{"formula": "C₄H₉N₅", "sg": "C2/c, No. 15", "experimental value": "volume = 8.69 Å³/atom (150 K, diffraction)", "xc": "optB88-vdW", "volume [Å³ per atom]": 8.4}